Computed values

At the r²SCAN level, Cr4C3N (Pmm2) shows an average volume per atom of 8.1 Å^3/atom.

According to r2SCANh, In4Se5S (C2/m) has an average volume per atom of 25.5 Å^3/atom.

At the HSE level, scheelite-type ThGeO4 shows an average volume per atom of 12.7 Å^3/atom. Measurements on ThGeO4 (I41/amd) find a volume of 14.24 Å³/atom (diffraction).

According to r²SCAN, the rhodium hafnium germanide Rh2HfGe (I4/mmm) has an average volume per atom of 15.3 Å^3/atom.